First-principles data

rhombohedral Ag<sub>3</sub>NO<sub>3</sub>Se (#161)
functional: MACE-MPA-0 (machine-learned potential)
volume: 16 Å³ per atom

SrPt2Au3 (P6/mmm)
functional: r²SCAN
volume: 20 Å³ per atom

orthorhombic scandium monosilicate (#36)
functional: PBEsol
volume: 11 Å³ per atom

PdZn (P213)
functional: r²SCAN+rVV10
volume: 14 Å³ per atom
lab value: PdZn (P4/mmm): volume 14.06 Å³/atom (diffraction)

orthorhombic ZrCuAl<sub>2</sub> (#63)
functional: r²SCAN
volume: 16 Å³ per atom

V2In2N (R-3m)
functional: r²SCAN
volume: 16 Å³ per atom

Nb2GeC MAX phase (P63/mmc)
functional: rVV10
volume: 15 Å³ per atom

Ag3AuTe2 (#155)
functional: r²SCAN
volume: 29 Å³ per atom
lab value: Ag3AuTe2 (I4132): volume 23.37 Å³/atom (diffraction)